First-principles data

Calculations on Zn at the Nb position (12-fold site) in B2Nb3 (space group P4/mbm, No. 127) (1/18 substitution) with DFT-PBEsol yield a substitution energy of 1.0 eV. Calculations on Au4Ni (space group I4/m, No. 87) with DFT-r2SCAN yield a volume per atom of 16 A^3/atom. Calculations on the (110) facet of Cu2InMg (space group Fm-3m, No. 225) (slab thickness = 8.9 Å) with DFT-HSE06 yield a theoretical band-gap energy of 0.0 eV. With rVV10, we obtain for Se4TeZr (space group C2/m, No. 12) an average electron effective mass of 0.11 mₑ. Calculations on the (100) facet of InTi3 (space group Pmmn, No. 59) (slab thickness = 11.8 Å) with optB86b-vdW (remark: doubtful: it includes the strain energy of another functional's geometry) yield a surface energy of 1.9 J m-2. With DFT-r2SCAN, we obtain for Bi substituting for Ba (8-fold site) in Ba2TiO4 (space group P21/c) (1 in 8) a substitution energy of 6.0 eV. Calculations on Bi substituting for Mo (site 2 of 2) in Zn3Mo2O9 (space group P21/m) (1 in 4) with r²SCAN+rVV10 (remark: doubtful: it includes the strain energy of another functional's geometry) yield a substitution energy of 7.7 eV. With B1WC, we obtain for Sb at the Se position in c-Na3PSe4 (1/16 substitution) a theoretical widest band gap in the vicinity of the Fermi level of 0.822 eV, a theoretical energy gap between occupied and unoccupied states of 0.000 eV, a net spin magnetisation per cell of 1 μ_B and a largest single-site spin moment (m_max) of 0.448 μ_B. Calculations on Cs2NaFeCl6 double perovskite (space group Fm-3m) with r²SCAN+rVV10 yield a largest single-site spin moment (m_max) of 4.073 μ_B. In the lab, it shows an ordered moment of 3.4 μB (for Fe, 1.5 K, neutron powder diffraction). With DFT-HSE06, we obtain for AsIn6P3Sb2 (space group Pm, No. 6) a theoretical widest band gap in the vicinity of the Fermi level of 0.342 eV and a theoretical energy gap between occupied and unoccupied states of 0.342 eV. With BEEF-vdW, we obtain for Rb at the K position in HKNaP (space group P3m1, No. 156) (1/18 substitution) a theoretical widest band gap in the vicinity of the Fermi level of 1.174 eV and a theoretical energy gap between occupied and unoccupied states of 1.174 eV. With DFT-HSE06, we obtain for a neutral Ba interstitial in Ba2Pt6BSb (space group R-3m) (30-atom cell, from the pure elements) (remark: doubtful: it includes the strain energy of another functional's geometry) an energy of formation of 1.0 eV.